{"compound": "AgCsP2S6", "space_group": "Imm2", "method": "DFT (PBE)", "remark": "doubtful: it includes the strain energy of another functional's geometry", "ΔEf [eV/atom]": -0.40}
{"compound": "RuCo3Si4", "space_group": "R3", "method": "DFT (PBEsol)", "volume [Å³/atom]": 11.2}
{"compound": "Mn-Fe-Ni compound Mn3FeNi12", "space_group": "P4/mmm", "method": "PW91", "density of states within about 0.4 eV of the Fermi energy [states/eV per atom]": 0.876, "spin polarization near the Fermi level [%]": 0.17, "largest local magnetic moment (spin contribution) [μ_B]": 3.012}
{"compound": "lithium niobium sulfide (LiNbS3)", "space_group": "R3c", "method": "optB86b-vdW", "CBM effective mass [m₀]": 0.77}
{"compound": "cesium palladium fluoride (Cs2PdF6)", "space_group": "Fm-3m", "system": "ε_[111] = +2%, uniaxial", "method": "PET-OMAD-S (machine-learned potential)", "strain energy [meV atom⁻¹]": 0.477, "applied uniaxial stress (σ > 0 for tension) [GPa]": 0.373}
{"compound": "ordered In0.5Ga0.5P", "space_group": "P-4m2", "system": "keeping the InGaAs2 lattice", "experiment": "unstrained In0.5Ga0.5P (alloy, F-43m): band gap = 1.9 eV (298 K, direct, random alloy (disordered Ga/In))", "method": "DFT (PBEsol)", "computed bandgap [eV]": 0.24}
{"compound": "ordered Sn0.75Ge0.25S0.25Se1.75", "system": "freestanding sheet, +1% in-plane biaxial strain", "method": "HSE06+D3(BJ)", "remark": "doubtful", "CBM depth below vacuum [eV]": 5.31}
{"compound": "W2MoReTe8", "space_group": "Pm", "system": "-0.8% uniaxial strain along [100]", "method": "PBE+D3(BJ)", "longest W bond length in the first coordination shell [Å]": 2.832, "average lateral strain [%]": 0.288}
{"compound": "NbMo3", "space_group": "Cmmm", "method": "DFT (PBEsol)", "volume [Å³/atom]": 15.8}
{"compound": "PbGe5C2", "space_group": "P3m1", "method": "rev-vdW-DF2", "volume [Å³/atom]": 18.9}
{"compound": "C2SiTa", "space_group": "P63mc", "system": "(0001) biaxial strain, ε = +0.75%", "method": "PET-MAD-S 1.6 (machine-learned potential)", "strain energy [meV atom⁻¹]": 1.705, "avg. in-plane stress (+ = tension) [GPa]": 2.825}
{"compound": "Na3Co4Si4", "space_group": "I-43m", "method": "DFT (PBE)", "largest local magnetic moment (spin contribution) [μ_B]": 0.000}
{"compound": "B20 MnSi", "space_group": "P213", "system": "(001) biaxial strain, ε = +0.5%", "experiment": "unstrained MnSi (cubic B20, P213): ordered moment = 0.4 μB (for Mn, helimagnetic ordered state)", "method": "revTPSS", "density of states within about 0.2 eV of the Fermi energy [states/eV per atom]": 0.522, "spin polarization near the Fermi level [%]": -72.44, "largest local magnetic moment (spin contribution) [μ_B]": 1.059}
{"compound": "magnesium zinc oxide (Mg4Zn3O7)", "space_group": "Imm2", "method": "MACE-MPA-0+D3(BJ) (machine-learned potential)", "ΔEf [eV/atom]": -2.34}
{"compound": "Mg3SiSe", "space_group": "P3m1", "method": "MACE-MPA-0 (machine-learned potential)", "frequency of the lowest Γ-point optical mode (negative values denote imaginary frequencies) [cm^-1]": 57.99}
{"compound": "Ga-I", "system": "(100) biaxial strain, ε = -0.5%", "experiment": "unstrained Ga (Cmce): highest zone-centre phonon = 246 cm⁻¹ (Raman scattering)", "method": "SevenNet-0 (machine-learned potential)", "remark": "doubtful: it relaxed to a cell whose proportions differ from the given one's by over 8%; without LO-TO splitting", "ω_max(Γ) [cm^-1]": 185}
{"compound": "ordered AlP0.75As0.25", "space_group": "Cm", "method": "PET-OMat-S (machine-learned potential)", "volume [Å³/atom]": 21.5}
{"compound": "H2CdGeO4", "space_group": "Pm", "method": "DFT (PBEsol)", "volume [Å³/atom]": 8.9}
{"compound": "Pt3NiSi4", "space_group": "Pm", "system": "+2% biaxial strain in the (001) plane, other dimensions held", "method": "revPBE", "density of states within about 0.2 eV of the Fermi energy [states/eV per atom]": 0.263}
{"compound": "iron germanide (Fe3Ge)", "space_group": "Pm-3m", "system": "keeping the Fe3Si lattice", "experiment": "unstrained Fe3Ge (Pm-3m): ordered moment = 2.2 μB (for Fe, by magnetisation measurements)", "method": "DFT (PBE)", "density of states within about 0.2 eV of the Fermi energy [states/eV per atom]": 0.678, "Fermi-surface average of vF [10⁵ m/s]": 2.719, "spin polarization near the Fermi level [%]": -55.57, "largest local magnetic moment (spin contribution) [μ_B]": 2.166}
{"compound": "cubic O3SrTi", "experiment": "bulk modulus = 173.3 GPa (cubic perovskite)", "method": "DFT (PBE)", "bulk modulus [GPa]": 180}
{"compound": "ordered In0.5Ga0.5Bi", "space_group": "P4/mmm", "system": "(001) biaxial strain, ε = +1.5%", "method": "WC", "density of states within about 0.2 eV of the Fermi energy [states/eV per atom]": 0.550, "Fermi-surface average of vF [10⁵ m/s]": 9.120}
{"compound": "EuCu8Si4", "space_group": "I4/m", "method": "PBE+U", "total magnetic moment per atom [μB/atom]": 0.54}
{"compound": "C2HfSi", "space_group": "P63mc", "system": "at a pressure of 5 GPa", "method": "DFT (PBEsol)", "remark": "doubtful", "static dielectric constant κ": 18.9}